formula	space group	case	method	result	measured
Hf₂Zr₂S₇Se	P3m1, No. 156	+2% uniaxial strain along [0001], other dimensions held	HSE06+D3	computed E_gap 1.2 eV	-
Zr₂TiSi₂	P4/mbm, No. 127	-	OFR2	formation energy per atom -0.9 eV atom⁻¹	-
Rb2PbSe2O8	R-3m	-	WC	electron effective mass m* 0.61 m0	-
B1 yttrium mononitride	-	+0.75% uniaxial strain along [001]	MS2	atomic volume 15 Å^3/atom	unstrained YN (Fm-3m): volume 14.65 Å³/atom (diffraction)
SbS₂	C2/m, No. 12	+3% biaxial strain in the (001) plane, other dimensions held	rev-vdW-DF2	m_h* (harmonic average over directions) 0.337 m0; strain-induced change in total energy 14.62 meV atom⁻¹; mean in-plane normal stress in the tension-positive convention 3.166 GPa	-
Ti₃NbCoAl₅	P4mm, No. 99	-	PBEsol	formation energy per atom -0.4 eV atom⁻¹	-
BeZn₃Se₄	P-43m, No. 215	-	PET-MAD-S 1.6 (machine-learned potential)	atomic volume 21 Å^3/atom	-
V₂Ta₃Mo₂C₇	R3m, No. 160	-	PBEsol	formation energy per atom -0.4 eV atom⁻¹	-